We ran DD-PBE0 on trigonal Sc2GaAlN4 (P3m1, #156) and found that its theoretical band gap is 4.14 eV. When orthorhombic ZnHg2Te3 (I2_12_12_1, #24) is calculated with HSE12, the theoretical band gap is 0.00 eV. When IrCoZnGa (F-43m) is calculated with DFT-HSE06, the theoretical band gap is 0.00 eV. When orthorhombic Au3Cu5 (Cmmm, #65) (ε_biax = +1.2% in the (001) plane) is calculated with DFT-r2SCAN, the theoretical band gap is 0.00 eV. When monoclinic Ga2CrN3 (C2/m, #12) is calculated with PBE0 (remark: doubtful), the theoretical band gap is 2.97 eV. When hexagonal Ge3SnC4 (P-6m2, #187) is calculated with DFT-HSE06, the theoretical band gap is 1.46 eV. When orthorhombic Mg2OS (Pmmn, #59) (ε_biax = +1.6% in the (001) plane) is calculated with DD-PBE0, the theoretical band gap is 4.75 eV. When hexagonal TiWRuC (P-6m2, #187) is calculated with DFT-HSE06, the theoretical band gap is 0.00 eV. When tetragonal InSi5 (P4/mmm, #123) (lattice fixed to that of InAl5) is calculated with LAK, the theoretical band gap is 0.00 eV. When cubic MgZn3S4 (P-43m, #215) (ε_biax = -3% in the (001) plane) is calculated with M06-HF, the theoretical band gap is 8.49 eV. As measured, Zn0.75Mg0.25S (alloy, P63mc) has a band gap of 3.95 eV (film, 300 K, optical transmission). When monoclinic In3GaSe3S (Cm, #8) (uniaxial strain ∥ [001]: +1.5%) is calculated with HSE06+D3(BJ), the theoretical band gap is 1.24 eV. When tetragonal Li2AgSO4F (P-42m, #111) is calculated with DFT-r2SCAN, the theoretical band gap is 2.53 eV.